{"formula": "Zn4Mg2Se5Te", "sg": "Cm", "case": "+1% (100) biaxial strain", "xc": "GW (G0W0@r2SCAN)", "computed smallest direct gap [eV]": 2.441}
{"formula": "HgCuAgGeSe4", "sg": "Ama2", "case": "uniaxial strain ∥ [100]: +2.4%", "xc": "OFR2", "computed band gap [eV]": 0.00}
{"formula": "BeNaAs", "sg": "P4/nmm", "xc": "PBE0", "computed band gap [eV]": 2.63}
{"formula": "Sc3TeS2", "sg": "P-3m1", "case": "P = 2 GPa", "xc": "optPBE-vdW", "density of states within about 0.4 eV of the Fermi level [states/eV per atom]": 0.599}
{"formula": "Sc2N3", "sg": "P-3m1", "xc": "PET-OMat-S (machine-learned potential)", "elastic constant C11 [GPa]": 83.67, "elastic constant C12 [GPa]": 255.2, "elastic constant C13 [GPa]": 123.0, "elastic constant C33 [GPa]": 217.4, "elastic constant C44 [GPa]": -484.5}
{"formula": "SO2", "sg": "Aea2", "xc": "GLLB-SC", "electron effective mass [electron masses]": 3.13}
{"formula": "C10H10Cl2CdN6O2", "sg": "P-1", "case": "-1.2% (001) biaxial strain", "xc": "r2SCAN+D3(BJ)", "remark": "doubtful", "electron effective mass [electron masses]": 4.78}
{"formula": "Mn2PtCo", "sg": "I-4m2", "xc": "HSE12", "computed band gap [eV]": 0.00}
{"formula": "Ir8Ni", "sg": "I4/mmm", "case": "+1.5% uniaxial strain along [100]", "xc": "PET-OMat-S (machine-learned potential)", "energy relative to the unstrained cell [meV/atom]": 4.428, "uniaxial stress, positive in tension [GPa]": 6.493}
{"formula": "Hf2NiFeO6", "sg": "R3", "xc": "SCAN+rVV10", "remark": "doubtful", "hole mass (harmonic mean over directions) [m_e]": 4.861}
{"formula": "Al3Ir8Mg4Si", "sg": "Pm-3m", "xc": "PBEsol", "longitudinal speed of sound in a polycrystal [km/s]": 5.271, "transverse speed of sound in a polycrystal [km/s]": 2.968, "elastic Debye temperature [K]": 411.2}
{"formula": "SnIn2ZnO6", "sg": "R3", "xc": "r2SCAN", "formation energy [eV per atom]": -1.80}
{"formula": "C6H8Al2O4", "sg": "P-1", "case": "P = 6 GPa", "xc": "rVV10", "computed band gap [eV]": 2.44}
{"formula": "Sr3Mg2P4", "sg": "C2/m", "case": "-1% biaxial strain in the (100) plane", "xc": "r2SCAN0", "remark": "doubtful", "computed smallest direct gap [eV]": 1.371}
{"formula": "CuAgSi4As6", "sg": "Cm", "case": "on the lattice of CuAgSi4P6", "xc": "HSE06", "remark": "doubtful: a control may not isolate what it is meant to, or may not be quite as described", "computed smallest direct gap [eV]": 0.766}
{"formula": "CrV4", "sg": "R-3m", "case": "uniaxial strain ∥ [0001]: -3%", "xc": "LDA", "density of states within about 0.2 eV of the Fermi level [states/eV per atom]": 1.478}
{"formula": "Pb2Zn2S3Te", "sg": "Amm2", "xc": "r2SCAN", "formation energy [eV per atom]": -0.53}
{"formula": "AuLi2Sb", "sg": "F-43m", "measured": "volume 16.71 Å³/atom (diffraction)", "xc": "LDA", "volume [Å³ per atom]": 16.9}
{"formula": "CuFe3", "sg": "P6_3/mmc", "xc": "PET-OMat-S (machine-learned potential)", "formation energy [eV per atom]": 0.16}
{"formula": "BiTe2Cl4", "sg": "P-1", "xc": "LDA", "remark": "doubtful: it relaxed to a cell whose proportions differ from the given one's by over 8%", "formation energy [eV per atom]": -0.79}
{"formula": "KAlSe2", "sg": "I4/mcm", "case": "+2.4% biaxial strain in the (001) plane", "xc": "HLE17", "hole mass (harmonic mean over directions) [m_e]": 1.722, "median energy of the optical transitions [eV]": 6.979}
{"formula": "MgCa", "sg": "Pm-3m", "xc": "rSCAN", "computed band gap [eV]": 0.00}
{"formula": "Ag2InSb", "sg": "P2_1/m", "xc": "PET-OMat-S (machine-learned potential)", "remark": "without LO-TO splitting", "highest zone-center phonon [cm⁻¹]": 138}
{"formula": "TaW4MoAs6", "sg": "P3m1", "case": "-1.6% uniaxial strain along [0001]", "xc": "PBEsol", "volume [Å³ per atom]": 17.1}
{"formula": "InNi4La", "sg": "Cmmm", "xc": "PBEsol", "density of states within about 0.2 eV of the Fermi level [states/eV per atom]": 0.622}
{"formula": "WNb2Si3C6", "sg": "P3m1", "xc": "HSE06", "density of states within about 0.4 eV of the Fermi level [states/eV per atom]": 0.276}
{"formula": "MgSbTe2Br", "sg": "C2/m", "xc": "PET-OMAD-S (machine-learned potential)", "remark": "without LO-TO splitting", "highest zone-center phonon [cm⁻¹]": 250}
{"formula": "ZnCd3S4", "sg": "R-3m", "xc": "WC", "volume [Å³ per atom]": 18.8}
{"formula": "SrBa2Te3", "sg": "P-3m1", "xc": "PBEsol", "volume [Å³ per atom]": 39.9}
{"formula": "UAsTe", "sg": "P4/nmm", "case": "+3% biaxial strain in the (001) plane", "measured": "unstrained UAsTe (UGeTe type, I4/mmm): ordered moment 1.6 μB (for U)", "xc": "PBEsol", "density of states within about 0.2 eV of the Fermi level [states/eV per atom]": 2.843, "spin polarisation near the Fermi level [%]": 88.29, "largest spin moment on one atom [μB]": 1.965, "energy relative to the unstrained cell [meV/atom]": 14.85, "mean in-plane stress, positive in tension [GPa]": 3.214}
{"formula": "CeNi2Si2", "sg": "I4/mmm", "measured": "volume 15.49 Å³/atom (diffraction)", "xc": "PBEsol", "volume [Å³ per atom]": 15.0}
{"formula": "Zr3Ti3Ga2", "sg": "P-6m2", "xc": "HSE06", "remark": "doubtful: it includes the strain energy of another functional's geometry", "formation energy [eV per atom]": -0.27}